We ran r²SCAN on A15 vanadium-gallium and found that its formation energy is -0.25 eV atom⁻¹. We ran HSEsol on orthoferrite YFO and found that its formation energy is -2.85 eV atom⁻¹. When Na2WO4 (Fd-3m) is calculated with GGA-PBEsol, the formation energy is -2.17 eV atom⁻¹. Measurements on Na2WO4 (Fd-3m) find a formation enthalpy of -369 kcal/mol, or -2.29 eV/atom (298 K). We ran GGA-PBEsol on AgTi2 (I4/mmm, tetragonal) and found that its formation energy is -0.08 eV atom⁻¹. When it is measured, the formation enthalpy is -6.901 kJ/mol, or -0.02384 eV/atom (powder, direct synthesis calorimetry). When ThBa3Se7 (Imm2, orthorhombic) is calculated with r2SCAN0, the formation energy is -2.04 eV atom⁻¹. We ran optB86b-vdW on Ag3CuS2 (I41/amd) and found that its formation energy is -0.06 eV atom⁻¹. We ran B3LYP on MoOCl2 (molybdenum oxide dichloride) (C2/m, monoclinic) (remark: it relaxed far from the starting structure) and found that its formation energy is -1.44 eV atom⁻¹. Measurements on MoOCl2 (C2/m) find a formation enthalpy of -1.37 eV/atom (298 K). When B2 RhAl (Pm-3m) is calculated with PET-MAD (a learned potential that was trained on r2SCAN), at its own relaxed structure and not DFT's, the formation energy is -1.17 eV atom⁻¹. As measured, it has a formation enthalpy of -212.7 kJ/mol (powder, direct synthesis calorimetry). When L12 PtFe3 (Pm-3m, cubic) is calculated with r²SCAN, the formation energy is -0.15 eV atom⁻¹. We ran r²SCAN on monoclinic zinc tungsten oxide and found that its formation energy is -2.14 eV atom⁻¹. Measurements on ZnWO4 (P2/c) find a formation enthalpy of -293 kcal/mol (298 K). We ran revPBE+D3 on Fe2LuO4 (R-3m, rhombohedral) (remark: D3 may have made this false) and found that its formation energy is -1.93 eV atom⁻¹. We ran DFT-LDA on wolframite-type indium orthoniobate and found that its formation energy is -2.57 eV atom⁻¹. When rock-salt zirconium(III) nitride is calculated with rVV10, the formation energy is -1.78 eV atom⁻¹. When it is measured, the formation enthalpy is -365.3 kJ/mol (298.15 K). When L10 HgPt is calculated with r2SCAN+D3, the formation energy is -0.04 eV atom⁻¹. When GdSi (gadolinium monosilicide) (Pnma, orthorhombic) is calculated with BEEF-vdW, the formation energy is -0.77 eV atom⁻¹. We ran r2SCAN+rVV10 on Sr(N3)2 (strontium diazide) (Fddd, orthorhombic) and found that its formation energy is -0.29 eV atom⁻¹. In experiments on it, the formation enthalpy is 8.8 kJ/mol (298 K).